Simulation summary

When MgCu2SiS4 (Pmn21) (+0.75% biaxial strain in the (100) plane) is calculated with DFT-PBEsol, the calculated smallest direct gap is 1.710 eV. Measurements on unstrained MgCu2SiS4 (Pmn21) find a band gap of 3.2 eV (powder, UV/Vis/NIR diffuse reflectance). When Hf6SnBi2 (P-62c, no. 190) is calculated with DFT-HSE06 (remark: doubtful: it includes the strain energy of another functional's geometry), the energy relative to the P-62m order with 50% unlike pairs is 35.23 meV/atom. We ran DFT-HSE06 on MoNi2Ga (P4/mmm, no. 123) and found that its density of states within about 0.2 eV of the Fermi level is 0.525 states/eV per atom and its mean Fermi velocity is 5.958 10⁵ m/s. We ran vdW-DF2 on BaSbO3 (C2/m, no. 12) and found that its volume is 17 Å³/atom. We ran HSE12s on LuTi3N4 (P6_3/mmc, no. 194) and found that its bulk modulus is 283 GPa. We ran WC on Pb2ZnMoO6 (I4/m) and found that its calculated band gap is 1.5 eV. When Zr2TiVS8 (P-3m1, no. 164) (pressurized to 2 GPa) is calculated with DFT (LDA), the magnetic moment is 0.1 μB/atom. We ran DFT-r2SCAN on Pd2AuCuSn4 (P312, no. 149) and found that its volume is 20 Å³/atom. We ran r2SCAN+SOC on Sn2Si4C5Ge (Pmm2, no. 25) (pressurized to 10 GPa) and found that its density of states within about 0.4 eV of the Fermi level is 0.077 states/eV per atom. When TiMo2Se6 (P3m1, no. 156) (under +1.8% shear between [1-100] and [11-20]) is calculated with r2SCAN+D3(BJ), the density of states within about 0.2 eV of the Fermi level is 0.154 states/eV per atom, the energy relative to the unstrained cell is 1.194 meV/atom and the shear stress is 1.035 GPa. We ran DFT-r2SCAN on Ti2Ir (Fd-3m, no. 227) ((111)-plane biaxial strain: +2.4%) and found that its density of states within about 0.4 eV of the Fermi level is 1.083 states/eV per atom, its energy relative to the unstrained cell is 11.08 meV/atom and its mean in-plane stress, positive in tension is 4.625 GPa. We ran r2SCAN+D3(BJ) on Zr2NbReS8 (Imm2) and found that its volume is 20 Å³/atom. We ran DFT-r2SCAN on CaPdP (P6_3/mmc, no. 194) ((10-10)-plane biaxial strain: +2%) and found that its lattice constant c is 8.551 Å, its density is 4.795 g/cm³, its mean distance to the nearest neighbour is 2.605 Å, its shortest distance from Ca to its first shell of neighbours is 3.133 Å, its longest distance from Ca to its first shell of neighbours is 3.202 Å and its strain normal to the (10-10) plane is -1.327 %. We ran DFT-HSE06 on PbTi3O7 (P2_1/m, no. 11) and found that its calculated smallest direct gap is 3.638 eV. We ran rVV10 on MoW3Te8 (P-1) and found that its formation energy is 0.0 eV/atom. We ran DFT-r2SCAN on Zn3CdGa2N2O4 (P1) (-1.5% uniaxial strain along [100]) and found that its calculated smallest direct gap is 1.216 eV. We ran M11 on CuCd2GaS4 (Pmn2_1, no. 31) and found that its calculated smallest direct gap is 6.881 eV and its median energy of the optical transitions is 12.32 eV. When rock-salt YAs (Fm-3m, no. 225) is calculated with DFT (LDA), the bulk modulus is 91 GPa. When Ir8Li3ZnGe4 (I4/mmm, no. 139) is calculated with PET-OMAD-S (machine-learned potential), the volume is 13 Å³/atom. When SrPb5Te6 (C2/m, no. 12) ((001)-plane biaxial strain: -3%) is calculated with DFT-HSE06, the lattice constant a is 7.786 Å, the lattice constant b is 13.49 Å, the lattice constant c is 8.224 Å, the density is 7.657 g/cm³, the mean distance to the nearest neighbour is 3.229 Å and the shortest distance from Sr to its first shell of neighbours is 3.275 Å. When PtSn2Nb2S10 (P-3m1, no. 164) is calculated with GAM, the density of states within about 0.4 eV of the Fermi level is 0.279 states/eV per atom. When MoAu2 (Cmcm, no. 63) is calculated with DFT-r2SCAN, the calculated band gap is 0.0 eV. We ran BEEF-vdW on Mg4PdHg2 (R-3m, no. 166) and found that its bulk modulus is 47 GPa. We ran DFT-r2SCAN on Ga2Al4N5As (P3m1, no. 156) and found that its volume is 12 Å³/atom. We ran rev-vdW-DF2 on Sn2PtSe6 (P-3m1, no. 164) (lattice parameters set to Sn2PtS6 values) and found that its calculated band gap is 0.0 eV. When C4H6N6O3 (C2/c) (at 3 GPa) is calculated with DD-RSH-CAM, the calculated band gap is 5.2 eV. We ran PET-MAD-S 1.6+D3(BJ) (machine-learned potential) on Mg2STe (I-42d, no. 122) and found that its bulk modulus is 47 GPa. When CoCrRhSe4 (Cm, no. 8) (magnetic moments in a 120° spiral) is calculated with AM05, the magnetic moment is 0.0 μB/atom. When MgAg2ZrSe4 (I-4, no. 82) ((001)-plane biaxial strain: +1.2%) is calculated with DFT-r2SCAN, the electron effective mass is 0.72 m_e. When Ca6IrO (P-31m, no. 162) is calculated with DFT-r2SCAN, the shear modulus (Hill average) is 8.84 GPa, the Young's modulus (Hill average) is 23.61 GPa, the elastic constant C11 is 41.58 GPa, the elastic constant C12 is 12.12 GPa, the elastic constant C13 is 8.21 GPa and the elastic constant C33 is 82.54 GPa. When C18H12F4 (P-1, no. 2) is calculated with rVV10 (remark: doubtful: the cell isn't fully relaxed), the volume is 10 Å³/atom. In the lab, it shows a volume of 10.41 Å³/atom (183 K, diffraction). We ran DFT-HSE06 on LiC2O2 (C2/m) and found that its calculated band gap is 3.7 eV.